DFT results

Q: What does HSE06@PBE give for Cs2ClBr in R-3m?
A: The calculated smallest valence-to-conduction band gap at the same k-point is 5.772 eV.

Q: What does PW91 give for GeBiSbS₄ in I4̄m2?
A: The E_f is -0.20 eV atom⁻¹.

Task: estimate the PBE+U result for Gd₂Fe₅Si₈ in P3̄m1.
Answer: E_f -0.55 eV atom⁻¹

Task: estimate the hybrid DFT (HSE06) result for a 2D sheet of ZrTi₃S₈.
Answer: IP 6.43 eV

Task: estimate the PBE+D3 result for GaAl₂N₃ in Cm (Cm order with 39% unlike pairs) (remark: doubtful: it includes the strain energy of another functional's geometry).
Answer: relative energy vs. the Cm ordering with 44% heteroatomic pairs -0.732 meV/atom

Q: What does HSE06@PBE give for gamma-Ca2SiO4 in Pnma (-4.5% biaxial strain in the (001) plane, other dimensions held)?
A: The calculated smallest valence-to-conduction band gap at the same k-point is 6.472 eV.

Q: What does DFT (PBE) give for Al₄HfZrC₅ in R3m (-3% biaxial strain in the (0001) plane)?
A: The DOS within ~0.4 eV of EF is 0.152 states/eV per atom.

Q: What does DFT (PBEsol) give for BaCd₂PAs in P4mm?
A: The E_f is -0.48 eV atom⁻¹.

Task: estimate the GW (G0W0@PBE) result for Sc2GaN3 in P-3m1 (+1% biaxial strain in the (0001) plane, other dimensions held).
Answer: calculated smallest valence-to-conduction band gap at the same k-point 3.052 eV

Task: estimate the PET-OMat-S (machine-learned potential) result for Cu₃PSb in P6̄m2 (at 15 GPa).
Answer: V/N 16.5 Å³/atom

Q: What does PET-MAD-S 1.6 (machine-learned potential) give for Au2CuSn3 in R-3c (at 4.5 GPa)?
A: The V/N is 20.6 Å³/atom.

Q: What does DFT-LDA give for w-AlN (-0.8% biaxial strain in the (10-10) plane)?
A: The ⟨ε∞⟩ is 4.511.
Experimentally, unstrained AlN (P63mc) has an electronic permittivity of 4.6.

Task: estimate the PBE+D3(BJ) result for TiPtS2Se2 in P2/m (on the lattice of SnPtS2Se2) (remark: doubtful).
Answer: DOS within ~0.2 eV of EF 0.329 states/eV per atom

Q: What does PET-OMat-S (machine-learned potential) give for MgSiN₂ in P3m1?
A: The V/N is 11.1 Å³/atom.

Task: estimate the DFT (PBEsol) result for CoRu in R3̄m (on the lattice of CoFe).
Answer: nearest-neighbor distance averaged over all atoms 2.474 Å and Ru-site bond length averaged over the 12 nearest neighbours 2.477 Å

Q: What does DFT (r2SCAN) give for SrPbTi₂O₆ in P4/mmm?
A: The E_f is -2.99 eV atom⁻¹.

Q: What does DFT (PBE) give for MgTe in Fm3̄m (+1.5% biaxial strain in the (001) plane)?
A: The strain-induced change in total energy is 3.704 meV/atom and the average in-plane normal stress (+ tensile, − compressive) is 1.387 GPa.

Task: estimate the DFT (PBEsol) result for AuZn₂ in Fm3̄m (on the lattice of AuAl2).
Answer: DOS within ~0.2 eV of EF 0.358 states/eV per atom and Fermi velocity averaged over the Fermi surface 11.41 10⁵ m/s

Q: What does DFT-LDA give for a 2D sheet of SnPtSe₄ (-1% biaxial strain in its plane)?
A: The IP is 5.56 eV.

Task: estimate the DFT (PBEsol) result for LiSbSe₂ in R3̄m.
Answer: directionally averaged hole effective mass (harmonic mean) 0.693 m_e, Hill shear modulus 26.54 GPa, aggregate Young's modulus Y (VRH) 66.12 GPa, C11 90.39 GPa and C12 26.94 GPa

Q: What does SevenNet-0 (machine-learned potential) give for A-type Dy₂O₃?
A: The V/N is 13.8 Å³/atom.
When Dy2O3 (Ia-3) is measured, the volume is 15.01 Å³/atom (diffraction).

Q: What does DFT (r2SCAN) give for ScGaN₂ in R3̄m (-0.5% biaxial strain in the (10-10) plane)?
A: The V/N is 10.4 Å³/atom.

Task: estimate the MACE-MPA-0 (machine-learned potential) result for Ni₇Si₄ in P6̄m2.
Answer: V/N 11.6 Å³/atom

Q: What does DFT (PBE) give for SiGe9 in R3m (remark: doubtful: it includes the strain energy of another functional's geometry)?
A: The E_f is 0.03 eV atom⁻¹.

Q: What does RPBE give for Bi₂O₂Se in I4/mmm (+1.6% biaxial strain in the (001) plane, other dimensions held)?
A: The calculated smallest valence-to-conduction band gap at the same k-point is 1.326 eV.

Task: estimate the B3LYP result for rutile TiO2 in P42/mnm (+0.75% shear strain between [100] and [001]).
Answer: calculated smallest valence-to-conduction band gap at the same k-point 3.656 eV
As measured, unstrained TiO2 (rutile, P42/mnm) has a smallest direct gap of 3.2 eV.

Q: What does HSE06@PBE give for Sb₄Se₃Te₃ in Pmn2₁ (+0.5% biaxial strain in the (010) plane)?
A: The calculated energy band gap is 0.61 eV.
In the lab, unstrained Sb2Se1.5Te1.5 (alloy) shows an optical gap of 0.09 eV (optical properties).

Task: estimate the DFT (PBE) result for Ag₆CSe in P6̄m2.
Answer: cell parameter a 4.569 Å, c-axis lattice parameter 8.109 Å, density ρ 8.363 g/cm³ and nearest-neighbor distance averaged over all atoms 2.483 Å

Q: What does Stillinger-Weber (force field) give for CdZn₅SeTe₅ in P3m1 (+0.8% biaxial strain in the (11-20) plane)?
A: The strain-induced change in total energy is 0.961 meV/atom and the average in-plane normal stress (+ tensile, − compressive) is 0.680 GPa.

Task: estimate the AM05 result for VSi5C6 in P-4m2 (+2.25% uniaxial strain along [001], other dimensions held).
Answer: DOS within ~0.4 eV of EF 0.218 states/eV per atom

Task: estimate the DFT-LDA result for SnZn₃O₄ in Cm (remark: doubtful).
Answer: directionally averaged hole effective mass (harmonic mean) 1.659 m_e

Q: What does r²SCAN+D3(BJ) give for InB5N6 in P-62m (at 2 GPa)?
A: The ΔV/V is -4.794 %.